| compound | space group | case | measured | functional | result |
|---|---|---|---|---|---|
| wurtzite ZnSe | P63mc | - | band gap = 2.8 eV (wurtzite, 0 K, direct) | evGW0@r2SCAN | computed lowest direct band-gap energy E_dir 2.744 eV |
| La3LuSc2O9 | P3m1 | -1% biaxial strain in the (0001) plane | - | DFT (PBEsol) | computed lowest direct band-gap energy E_dir 2.671 eV |
| Ne | Fm-3m | - | Ne (Fm-3m): exciton binding = 4.22 eV (by optical transmission, on a film) | HSE06+BSE | binding energy Eb of the lowest-energy direct exciton 3.925 eV; optical gap (lowest bright exciton) 10.79 eV; n_BSE(589 nm) 1.164 |
| In2SbTe3 | P-3m1 | - | - | r2SCAN+rVV10 | V/N 31.0 Å³/atom |